Calculations on perovskite FeRbF3 with MS2 (remark: not the ground state) yield a maximum local spin moment of 3.542 Bohr magnetons. In the lab, FeRbF3 (Pm-3m) shows an ordered moment of 4.6 μB (for Fe).

With PBEsol, we obtain for AgEuHfWO6 (space group F-43m) a maximum local spin moment of 6.710 Bohr magnetons.

Calculations on GdSr2As2P4 (space group P2_1/c) with PBE+U yield a maximum local spin moment of 6.980 Bohr magnetons.

Calculations on V2CaAs2O10 (space group Fdd2) with r2SCAN yield a maximum local spin moment of 1.080 Bohr magnetons.

With PBE, we obtain for FeCrO3 (space group R3c) (+2% biaxial (0001) strain at constant perpendicular cell length) a maximum local spin moment of 3.692 Bohr magnetons and an avg. in-plane stress (+ = tension) of 8.796 GPa.

Calculations on MnCrIn2O6 (space group P2_1/c) with PBE+U yield a maximum local spin moment of 3.880 Bohr magnetons.

Calculations on olivine CoLiPO4 (ε = +3% along [010], all other strain components zero) with PBE yield a maximum local spin moment of 2.486 Bohr magnetons, an E_strain of 3.511 meV atom⁻¹ and a uniaxial stress (tension positive) of 3.710 GPa. In the lab, unstrained CoLiPO4 (olivine, Pnma) shows an ordered moment of 3.35 μB (for Co).

With LDA, we obtain for CeZn5 (space group P6/mmm) (+2.4% biaxial strain in the (11-20) plane) a maximum local spin moment of 0.582 Bohr magnetons.